Benchmark for MgGd2Ge2 (P4/mbm)

### Lattice constant a
| source | value | notes |
|---|---|---|
| experiment | 7.29 Å | X-ray diffraction |
| GGA-PBE | 7.348 Å | calculated |
| GGA-PBEsol | 7.254 Å | calculated |
| PBE+U | 7.342 Å | calculated |

### Volume
| source | value | notes |
|---|---|---|
| experiment | 22.77 Å³/atom | diffraction |
| MACE-MPA-0 (machine-learned potential) | 23.24 Å³/atom | calculated |
| SevenNet-0 (machine-learned potential) | 23.2 Å³/atom | calculated |
| PBE+U | 23.26 Å³/atom | calculated |
| r²SCAN | 22.95 Å³/atom | calculated |
| GGA-PBEsol | 22.22 Å³/atom | calculated |
| GGA-PBE | 23.15 Å³/atom | calculated |

### Lattice constant c
| source | value | notes |
|---|---|---|
| experiment | 4.28 Å | X-ray diffraction |
| experiment | 4.283 Å | diffraction |
| PBE+U | 4.315 Å | calculated |
| GGA-PBEsol | 4.224 Å | calculated |
| GGA-PBE | 4.288 Å | calculated |